Calculated properties

| compound | space group | system | theory | remark | result | experiment |
|---|---|---|---|---|---|---|
| Ga2NiFe5 | I4/mmm | biaxial ε_∥ = -3%, (100) plane | optB86b-vdW | - | net magnetization 1.45 μB per atom | - |
| Cr4TaTi | F-43m | under biaxial strain of +2% in the (110) plane, other dimensions fixed | DFT (r2SCAN) | - | electronic DOS in a window of about ±0.2 eV centered on the Fermi energy 0.580 states/eV per atom; strain energy E_s 17.17 meV per atom; mean in-plane normal stress in the tension-positive convention 9.782 GPa | - |
| Al5InN6 | R3 | - | DFT (PBEsol) | - | c33 337.1 GPa; c44 94.75 GPa; Poisson's ratio (Voigt–Reuss–Hill average) 0.266; theoretical Vickers hardness (H_v, empirical model) 15.82 GPa; longitudinal wave velocity of the polycrystalline aggregate 8.925 km/s; speed of sound (shear waves, polycrystal) 5.040 km/s | - |
| V3Ta2MoC6 | P4mm | - | SevenNet-0 (machine-learned potential) | - | heat of formation -0.43 eV/atom | - |
| anatase hafnium oxide | - | under an applied pressure of 3 GPa | DFT (PBEsol) | without LO-TO splitting | highest-frequency Γ mode without LO–TO splitting 675 cm^-1 | HfO2 (P21/c) at ambient pressure: highest zone-centre phonon 773 cm⁻¹ (Raman scattering) |
| HgCd3Se2STe | Cm | - | HSE12 | - | calculated band-gap energy 1.16 eV | - |
| strontium bromide | Fm-3m | using the BaBr2 cell parameters | DFT (r2SCAN) | - | mean nearest-neighbour distance 3.343 Å; mean bond length between the Sr site and its 8 nearest neighbours 3.343 Å | - |
| Ir2ZrCa | P4/mmm | biaxial ε_∥ = -3%, (001) plane | r2SCAN+SOC | doubtful | mean carrier speed at the Fermi energy 7.014 10⁵ m/s | - |
| Pb4Se3Te | Cmmm | - | MACE-MPA-0 (machine-learned potential) | - | heat of formation -0.53 eV/atom | - |
| BaSr2CaO4 | Cmmm | -2.4% biaxial strain in the (001) plane | MS2 | - | mean atomic volume 16.8 Å3/atom | - |
| tetragonal YNbO4 | I41/a | - | r2SCAN+D3(BJ) | - | frequency of the lowest Γ-point optical mode (negative values denote imaginary frequencies) 109.8 cm^-1; average high-frequency dielectric constant 4.445; directionally averaged long-wavelength refractive index 2.108; birefringence Δn (n_e − n_o) -0.063 | - |
| HfZrN2 | I41/amd | - | DFT (r2SCAN) | - | ab-plane electron-phonon resistivity at 300 K 15.04 μΩ·cm; phonon-induced electrical resistivity in the c direction at 300 K 20.55 μΩ·cm; EPC constant λ 0.867; electron mean free path (EMFP) at 300 K 4.613 nm | - |